DFT results

Ba3Hf2S7 [I4/mmm]
functional: GGA-PBEsol
θD^el: 286.6 K

SrCaYAgSe4 [P2/m], -1.6% biaxial strain in the (001) plane
functional: rSCAN
calculated bandgap energy: 1.17 eV

BeZn3Te4 [I-42m], +2% biaxial strain in the (001) plane, other dimensions held
functional: r²SCAN
remark: without LO-TO splitting
top zone-centre optical mode: 399 1/cm

LiAgCu [Imm2]
functional: GGA-PBEsol
bulk modulus B: 80 GPa

ordered LuBr0.5Cl0.5I2 [Pm]
functional: rVV10
bulk modulus B: 17 GPa

HfV2B6 [P6/mmm]
functional: GGA-PBEsol
volume: 8.4 Å^3/atom

InAsO4 [Cmcm]
functional: r²SCAN
volume: 13.1 Å^3/atom

PtAu2Zn [I-4m2]
functional: HSEsol
calculated bandgap energy: 0.00 eV

HgSn3Te3Se [Amm2]
functional: LAK
density of states within about 0.2 eV of the Fermi energy: 0.066 states/eV per atom

IrGaS [Pmn21]
functional: SOGGA
remark: doubtful
static εr: 28.0

KNa2Au3P2 [R-3m], +1.5% shear strain between [1-100] and [0001]
functional: r²SCAN
strain-induced change in total energy: 0.279 meV atom⁻¹
shear component of the stress tensor: 0.256 GPa

1T-Sc2CCl2
functional: DFT-LDA
lowest zone-center optical phonon frequency (negative if imaginary): 133.3 1/cm

BaSrAuP [F-43m]
functional: MACE-MPA-0 (machine-learned potential)
volume: 29.3 Å^3/atom

Cd3ZnSe4 [Amm2], +2.4% shear strain between [010] and [100]
functional: PET-OMat-S (machine-learned potential)
strain-induced change in total energy: 0.561 meV atom⁻¹
shear component of the stress tensor: 0.259 GPa

ordered In0.5Al0.5P0.5As0.5 [R3m], (0001) biaxial strain, ε = -0.5%
functional: r²SCAN
lowest zone-center optical phonon frequency (negative if imaginary): 64.67 1/cm
orientation-averaged phonon thermal conductivity at 300 K: 38.63 W/(m K)
in-plane (⊥ c) lattice thermal conductivity at 300 K: 40.74 W/(m K)
lattice contribution to the c-axis thermal conductivity at 300 K: 34.39 W/(m K)
Tr(κL)/3 at 300 K with zero isotopic mass variance: 38.73 W/(m K)

ordered In0.4Ga0.6As0.8Sb0.2 [R3m]
functional: PET-MAD-S 1.6 (machine-learned potential)
remark: without LO-TO splitting
top zone-centre optical mode: 261 1/cm

Ag2HfI6 [R-3]
functional: GGA-PBEsol
remark: doubtful: it includes the strain energy of another functional's geometry
E_form: -0.77 eV per atom

ordered PbS0.5Se0.5 [I4_1/amd], at 1 GPa
functional: SevenNet-l3i5 (machine-learned potential)
volume: 28.0 Å^3/atom

Ag2ScSn [P4/mmm]
functional: r²SCAN
E_form: -0.29 eV per atom

In6GaP4As3 [R3m]
functional: HSE
calculated minimum direct band gap: 0.777 eV

SnZrSi2O7 [C2]
functional: GGA-PBEsol
static εr: 28.5

In5Ga2As7 [I-4m2]
functional: r²SCAN+D3(BJ)
calculated bandgap energy: 0.26 eV

In5As2Sb3 [I-4m2]
functional: GGA-PBEsol
modulus of rigidity (Hill average): 22.18 GPa
aggregate Young's modulus Y (VRH): 57.52 GPa
c11: 81.53 GPa
c12: 23.49 GPa
c13: 37.29 GPa
c33: 65.24 GPa

MgSiAsP [I2_12_12_1]
functional: DD-RSH-CAM
calculated bandgap energy: 2.01 eV

Ba4PCl5 [Immm]
functional: MACE-MPA-0 (machine-learned potential)
modulus of rigidity (Hill average): 12.10 GPa
aggregate Young's modulus Y (VRH): 31.33 GPa
ν (Hill average): 0.295
longitudinal acoustic velocity (polycrystalline average): 3.475 km/s
polycrystalline transverse sound velocity: 1.875 km/s
θD^el: 187.8 K

ZrSeTe [P6_3mc]
functional: BEEF-vdW
volume: 31.2 Å^3/atom

Ca4La4IrRu [I4/mmm], (001) biaxial strain, ε = -0.5%
functional: GGA-PBEsol
density of states within about 0.2 eV of the Fermi energy: 0.902 states/eV per atom
strain-induced change in total energy: 0.541 meV atom⁻¹
direction-averaged in-plane stress σip (positive for tension): -0.449 GPa

PdPtIn2 [Fm-3m]
functional: HSE
c44: 57.79 GPa
ν (Hill average): 0.387

ZnZr3 [Cmcm]
functional: optB88-vdW
volume: 20.7 Å^3/atom

Cs4Au2BiSb [Amm2]
functional: r²SCAN
remark: without LO-TO splitting
top zone-centre optical mode: 163 1/cm

cristobalite-type aluminum phosphate [I-4]
functional: MS-PBEl
volume: 16.2 Å^3/atom
measured: AlPO4 (P3121): volume = 12.86 Å³/atom (diffraction)

Sr2Ca2Pb2P2BiSb [Cm]
functional: PET-OMAD-S (machine-learned potential)
volume: 31.0 Å^3/atom